How well do first-principles methods describe Bi12SnO20 (I23)?

Band gap
- experiment: 2.86 eV (powder, 295 K, diffuse reflectance)
- calculated, HISS: 4.20 eV
- calculated, DFT-LDA: 2.19 eV
- calculated, DD-RSH-CAM with spin-orbit coupling: 3.85 eV
- calculated, PBEsol-1/2: 4.06 eV
- calculated, vdW-DF3-opt1: 2.38 eV
- calculated, G0W0 with spin-orbit coupling: 3.45 eV
- calculated, r²SCAN: 2.85 eV
- calculated, GW (G0W0 from HSE06): 4.05 eV
- calculated, GGA-PBEsol: 2.24 eV
- calculated, GW (G0W0 from r2SCAN): 3.74 eV
- calculated, an optimally tuned hybrid with spin-orbit coupling: 3.41 eV
- calculated, HSE: 3.51 eV